Calculated properties

r²SCAN gives tetragonal Ru3ZnZr8 (P4/mmm) a compression modulus of 132 GPa.
AFQMC on cohesion (with the RPA's size correction) predicts that rhombohedral S (elemental sulfur) (R-3) has an auxiliary-field QMC cohesive energy E_coh of 2.996 eV atom⁻¹ and a fraction of the cohesive energy due to electron correlation of 67 %. In experiments on S (Fddd), the cohesive energy is 66.1 kcal/mol (0 K).
r2SCAN+rVV10 gives chalcopyrite LISe (I-42d) a computed band gap of 2.11 eV. Experimentally, LiInSe2 (orthorhombic, Pna21) has a band gap of 2.86 eV (direct).
DFT-LDA predicts that NaCl-type scandium monosulphide has a volume per atom of 16.6 Å³ per atom. Experiment gives it a volume of 17.23 Å³/atom (diffraction).
r²SCAN predicts that orthorhombic CN2Ti3 (Immm) has a shear modulus of 208 GPa and a Young's modulus (Y) of 502 GPa.
r2SCAN+rVV10 predicts that monoclinic NH4HCO2 (Pc) has a formation energy of -0.75 eV atom⁻¹. When it is measured, the formation enthalpy is -567.5 kJ/mol (quoted from a thermochemical compilation).
r²SCAN predicts that the (102) facet of orthorhombic Ge2LiPr (Pnma) has a γ_surf of 0.88 J m⁻².
r²SCAN gives the (103) facet of tetragonal Co2Ge2La (I4/mmm) a γ_surf of 1.14 J m⁻².